Calculated properties

PBEsol predicts that ilmenite-type nickel titanate has a ΔH<sub>f</sub> of -2.11 eV/atom. Experimentally, NiTiO3 (R-3) has a formation enthalpy of -2.492 eV/atom (298 K, Kubaschewski's thermochemical tables).
PET-OMat-S (machine-learned potential) predicts that Hf<sub>3</sub>ZrCo<sub>4</sub>Zn<sub>4</sub> (space group Cm, no. 8) has a ΔH<sub>f</sub> of -0.38 eV/atom.